Computed values

Crystal & Symmetry & Functional & Shear modulus [GPa] & Tensile modulus [GPa] & Poisson's ratio ν & Crystal density [g/cm³] & Bulk modulus B [GPa] & A^U & observed \\
\hline
hexagonal Zn$_{12}$Au$_{7}$Sr$_{2}$ & P$\bar{6}$, #174 & r²SCAN & 21.9 & 60.6 & 0.38 & 10.3 & 85.4 & 0.29 & - \\
tetragonal ZnIrMg$_{2}$Ba & P4/mmm, #123 & r²SCAN & 20.7 & 55.3 & 0.34 & 5.79 & 56.5 & 5.0 & - \\
tetragonal RhRuCaAs$_{2}$ & I$\bar{4}$m2, #119 & r²SCAN & 32.3 & 85.3 & 0.32 & 7.06 & 61.1 & 4.7 & - \\
trigonal CrSrTeO$_{6}$ & P312, #149 & r²SCAN & 46.9 & 123 & 0.30 & 4.93 & 95.1 & 1.4 & - \\
orthorhombic SnAl$_{2}$Ti$_{3}$ & Cmmm, #65 & r²SCAN & 76.9 & 188 & 0.22 & 5.14 & 114 & 0.58 & - \\
triclinic NiIn(BO3)2 & P-1, #2 & r2SCAN+U & 82.9 & 213 & 0.28 & 5.14 & 156 & 0.67 & - \\
monoclinic Ta$_{3}$In$_{2}$Cl$_{9}$ & C2/m, #12 & r2SCAN+rVV10 & 7.6 & 20.3 & 0.34 & 5.24 & 20.6 & 3.4 & - \\
V7Sb3O24 & P1 & r2SCAN+U & 28.8 & 67.2 & 0.17 & 3.44 & 33.6 & 0.63 & - \\
orthorhombic Cr$_{2}$SiB$_{2}$ & Cmmm, #65 & r²SCAN & 169 & 424 & 0.26 & 5.84 & 290 & 0.23 & - \\
rhombohedral Sc$_{8}$Sb$_{3}$PTe$_{4}$ & R$\bar{3}$m, #166 & r²SCAN & 42.9 & 107 & 0.25 & 5.32 & 70.3 & 0.61 & - \\
monoclinic BeSiAsP & Cc, #9 & r²SCAN & 70.1 & 168 & 0.20 & 3.34 & 91.6 & 0.28 & - \\
rhombohedral BaSeF$_{6}$ & R$\bar{3}$m, #166 & r²SCAN & 24.0 & 62.9 & 0.31 & 4.61 & 55.5 & 0.65 & - \\
orthorhombic AlIr$_{2}$MgLa$_{2}$ & Ibam, #72 & r²SCAN & 22.4 & 61.6 & 0.37 & 8.96 & 79.2 & 1.1 & - \\
La2ScIr4Ge3 & P-4m2 & r²SCAN & 52.6 & 141 & 0.34 & 11.3 & 149 & 0.08 & - \\
tetragonal Pd$_{6}$CoFe & P4/mmm, #123 & r²SCAN & 63.4 & 170 & 0.34 & 10.9 & 182 & 1.0 & - \\
BaCaAgAu & Amm2 & r²SCAN & 14.7 & 38.4 & 0.31 & 6.56 & 33.6 & 0.25 & - \\
tetragonal GaIn$_{4}$IrLa & P4/mmm, #123 & r²SCAN & 44.2 & 111 & 0.26 & 8.70 & 77.3 & 0.11 & - \\
TaSnSb & Fddd & r²SCAN & 79.1 & 194 & 0.23 & 10.6 & 119 & 0.03 & - \\
cubic CoK$_{2}$F$_{6}$ & Fm$\bar{3}$m, #225 & r2SCAN+U & 11.8 & 30.6 & 0.29 & 3.18 & 24.8 & 0.10 & - \\
tetragonal La$_{8}$Ge$_{5}$Te & I$\bar{4}$, #82 & r²SCAN & 26.9 & 68.4 & 0.27 & 6.33 & 50.3 & 0.19 & - \\
orthorhombic Y$_{3}$Sb$_{2}$Te & Immm, #71 & r2SCAN+rVV10 & 41.2 & 102 & 0.24 & 6.01 & 66.7 & 1.3 & - \\
CaMg2Ag2Sn2 & R-3m & r²SCAN & 27.6 & 70.0 & 0.27 & 5.57 & 48.5 & 1.9 & - \\
tetragonal Al$_{2}$CaTe$_{4}$ & I422, #97 & r2SCAN+rVV10 & 15.4 & 39.8 & 0.29 & 4.58 & 30.4 & 3.2 & - \\
cubic GaIrCoFe & F$\bar{4}$3m, #216 & r²SCAN & 84.6 & 225 & 0.33 & 12.2 & 221 & 1.6 & - \\
triclinic Al$_{2}$Fe$_{3}$Si$_{3}$ & P$\bar{1}$, #2 & r²SCAN & 132 & 322 & 0.21 & 5.31 & 187 & 0.14 & shear modulus = 102 GPa (polycrystal, 98% dense, ultrasonic sound velocities), Young's modulus = 249 GPa (polycrystal, 98% dense, ultrasonic sound velocities), bulk modulus = 152 GPa (polycrystal, 98% dense, ultrasonic sound velocities) \\
FeSb3(PO4)6 & R3 & r2SCAN+U & 49.7 & 120 & 0.21 & 3.70 & 67.4 & 0.52 & - \\
monoclinic Y$_{6}$CSe$_{3}$S$_{2}$ & C2/m, #12 & r²SCAN & 58.5 & 144 & 0.23 & 5.37 & 90.3 & 0.62 & - \\
tetragonal PtNi$_{2}$Ta & I$\bar{4}$m2, #119 & r²SCAN & 103 & 272 & 0.32 & 15.4 & 259 & 0.79 & - \\
La2ZnAl & P4/mmm & r²SCAN & 26.2 & 66.5 & 0.27 & 5.66 & 47.4 & 1.1 & - \\
orthorhombic Al$_{2}$Ba$_{3}$Sb$_{4}$ & Pnma, #62 & r2SCAN+rVV10 & 18.5 & 46.7 & 0.26 & 5.09 & 32.6 & 0.24 & - \\
A-site-ordered perovskite Co$_{2}$LaBaO$_{6}$ & - & r2SCAN+U & 85.7 & 220 & 0.28 & 6.80 & 169 & 0.07 & - \\
quadruple perovskite Fe$_{4}$Cu$_{3}$LaO$_{12}$ & - & r2SCAN+U & 103 & 264 & 0.29 & 6.04 & 206 & 0.00 & bulk modulus = 133 GPa (volume against hydrostatic pressure) \\